First-principles data

ZrTa₂Si₆ (space group C222)
functional: GGA-PBE
mean atomic volume: 15.3 A^3/atom

rhombohedral TiBaO₃, +3% uniaxial strain along [0001]
functional: SevenNet-0 (machine-learned potential)
mean atomic volume: 13.9 A^3/atom
experiment: unstrained TiBaO3 (R3m): volume = 12.83 Å³/atom (diffraction)

α-ScHO₂ (space group Pnma)
functional: MACE-MPA-0 (machine-learned potential)
mean atomic volume: 10.0 A^3/atom

Ga2AlN3 (space group P3m1)
functional: GGA-PBEsol
mean atomic volume: 11.1 A^3/atom

NiPdPtSi₆ (space group Imm2)
functional: PET-OMat-S (machine-learned potential)
mean atomic volume: 15.4 A^3/atom

VInO₂S₂ (space group Cmmm)
functional: GGA-PBE
mean atomic volume: 15.6 A^3/atom

V₂La₂O₉ (space group C2/m), at 10 GPa
functional: GGA-PBEsol
mean atomic volume: 12.2 A^3/atom

PbTi4C3Ge2 (space group R3m), at 6 GPa
functional: r²SCAN+rVV10
mean atomic volume: 16.2 A^3/atom